Computed values

Crystal & Space group & System & Method & Remark & Result & experimental value \\
\hline
trigonal Cd1 Mg1 Se2 & P3m1 & P_Se defect (next to 1 Cd and 3 Mg), 5.56% P-doped & PBE & - & lattice parameter a 4.306 Å; unit-cell parameter c 7.028 Å; ⟨d_NN⟩ (dopant site, 4-fold coordination) 2.515 Å; ΔV/V (per-atom volumes) -0.488 % & - \\
L21 TaFe2Al & - & Co_Fe defect, substitution level 1/16 & PBEsol & - & lattice parameter a 5.848 Å; ⟨d_NN⟩ (dopant site, 8-fold coordination) 2.539 Å; ΔV/V (per-atom volumes) 0.087 % & - \\
monoclinic S3 Se1 W2 & C2/m & Cr_W defect (next to 4 S and 2 Se), substitution level 1/8 & PBE+D3(BJ) & doubtful & lattice parameter a 25.21 Å; lattice parameter b 3.172 Å; unit-cell parameter c 5.491 Å; ⟨d_NN⟩ (dopant site, 6-fold coordination) 2.370 Å; ΔV/V (per-atom volumes) -1.054 % & - \\
MgZn4SeTe4 & Imm2 & - & PBE & - & lattice parameter a 4.354 Å; lattice parameter b 4.356 Å; unit-cell parameter c 30.80 Å; mass density 4.975 g/cc; mean nearest-neighbour (NN) spacing 2.646 Å; shortest interatomic distance d_min 2.551 Å & - \\
monoclinic Mg1 O2 Zn1 & Pm & N_O defect (site 6 of 8), 12.5% N-doped & PBE & - & lattice parameter a 5.725 Å; lattice parameter b 3.287 Å; unit-cell parameter c 10.59 Å; ⟨d_NN⟩ (dopant site, 4-fold coordination) 2.035 Å; ΔV/V (per-atom volumes) 1.355 % & - \\
monoclinic Pd1 S1 Se1 & P2_1/c & - & rev-vdW-DF2 & - & lattice parameter a 5.757 Å; lattice parameter b 7.392 Å; unit-cell parameter c 5.686 Å & - \\
tetragonal Al1 Ge1 Na1 & P4/nmm & - & PBE & - & lattice parameter a 4.191 Å; unit-cell parameter c 7.447 Å; mass density 3.114 g/cc; mean nearest-neighbour (NN) spacing 2.811 Å; shortest interatomic distance d_min 2.640 Å & a = 4.163, c = 7.415 Å (anti-PbFCl type, tetragonal, XRD) \\
rhombohedral Si2 Ta1 Ti1 & R-3m & - & PBE & - & lattice parameter a 3.611 Å; unit-cell parameter c 17.85 Å; mass density 7.041 g/cc; mean nearest-neighbour (NN) spacing 2.552 Å; shortest interatomic distance d_min 2.542 Å & - \\
antifluorite lithium selenide & Fm-3m & Cl_Se defect, substitution level 1/16 & r2SCAN & - & lattice parameter a 5.985 Å; ⟨d_NN⟩ (dopant site, 8-fold coordination) 2.733 Å; ΔV/V (per-atom volumes) -0.013 % & - \\
orthorhombic Au1 Pt3 & Cmmm & Ag_Pt defect (next to 2 Au and 10 Pt), 16.7% Ag-doped & PBEsol & - & lattice parameter a 5.580 Å; lattice parameter b 8.000 Å; unit-cell parameter c 2.797 Å; ⟨d_NN⟩ (dopant site, 12-fold coordination) 2.805 Å; ΔV/V (per-atom volumes) 0.958 % & - \\
Mo3Si5C8 & P3m1 & - & r2SCAN & - & lattice parameter a 3.102 Å; unit-cell parameter c 21.73 Å & - \\
orthorhombic Al1 Cu1 Nb2 & Pmmm & Zn_Cu defect, biaxial ε_∥ = +1% on (001) ≡ {100}_tet, 12.5% Zn & PBEsol & - & lattice parameter a 2.851 Å; lattice parameter b 4.031 Å; unit-cell parameter c 5.449 Å; ⟨d_NN⟩ (dopant site, 12-fold coordination) 2.819 Å; ΔV/V (per-atom volumes) 0.440 % & - \\
Sn2PbSi5 & Cm & P substituting for Pb, 1 in 4 & PBE & - & lattice parameter a 8.242 Å; lattice parameter b 8.327 Å; unit-cell parameter c 5.960 Å; ⟨d_NN⟩ (dopant site, 4-fold coordination) 2.443 Å; ΔV/V (per-atom volumes) -2.800 % & - \\
trigonal Cd3 Se2 Te1 & P3m1 & Sb_Te defect, substitution level 1/4 & PBE & - & lattice parameter a 4.451 Å; unit-cell parameter c 11.12 Å; ⟨d_NN⟩ (dopant site, 4-fold coordination) 2.801 Å; ΔV/V (per-atom volumes) -0.265 % & - \\
zinc-blende gallium(III) arsenide & - & - & r2SCAN & - & lattice parameter a 5.667 Å & a = 5.653 Å (cubic zinc blende, XRD peak at bulk reference position) \\
B32 LiZn & - & - & PBEsol & - & lattice parameter a 6.062 Å & a = 6.21 Å (NaTl type) \\
demicheleite-(I) (BiSI) & Pnma & Se substituting for I, 1 in 8 & r2SCAN+D3(BJ) & - & lattice parameter a 8.574 Å; lattice parameter b 4.169 Å; unit-cell parameter c 10.28 Å; ⟨d_NN⟩ (dopant site, 2-fold coordination) 2.932 Å; ΔV/V (per-atom volumes) -1.540 % & - \\
hexagonal Mg1 Tl1 Y1 & P-62m & - & r2SCAN & - & lattice parameter a 7.530 Å; unit-cell parameter c 4.630 Å & a = 7.505, c = 4.598 Å (diffraction) \\
rhombohedral C1 N4 Ti5 & R-3m & O_N defect (site 2 of 2), 8.33% O-doped & PBE & - & lattice parameter a 3.021 Å; unit-cell parameter c 37.03 Å; ⟨d_NN⟩ (dopant site, 6-fold coordination) 2.241 Å; ΔV/V (per-atom volumes) 0.494 % & - \\
HfTe5 & Cmcm & - & PBE+D3(BJ) & - & lattice parameter a 3.956 Å; lattice parameter b 14.26 Å; unit-cell parameter c 13.49 Å; mass density 7.127 g/cc; mean nearest-neighbour (NN) spacing 2.889 Å; average spacing between adjacent layers 7.130 Å & a = 3.964, b = 14.443, c = 13.684 Å (10 K, powder diffraction, on the paper's own axes), density = 6.806 g/cm³ (298 K, pycnometry) \\
tetragonal hafnium orthosilicate & I4_1/amd & - & PBE & - & lattice parameter a 6.646 Å; unit-cell parameter c 6.014 Å; mass density 6.766 g/cc; mean nearest-neighbour (NN) spacing 1.722 Å; mean separation ⟨d⟩ between silicon and its 4 closest neighbors 1.638 Å & a = 6.572, c = 5.963 Å (zircon), density = 6.97 g/cm³ (hafnon (zircon type)) \\
trigonal Ag1 As1 Ca1 & P31m & - & r2SCAN & - & lattice parameter a 7.208 Å; unit-cell parameter c 4.287 Å & - \\
trigonal Al2 Si2 Sr1 & P-3m1 & Zn_Al defect, substitution level 1/12 & r2SCAN & - & lattice parameter a 4.179 Å; unit-cell parameter c 7.461 Å; ⟨d_NN⟩ (dopant site, 4-fold coordination) 2.547 Å; ΔV/V (per-atom volumes) -0.156 % & - \\
LaY4N5 & R-3m & - & PBE & - & lattice parameter a 3.520 Å; unit-cell parameter c 43.34 Å & - \\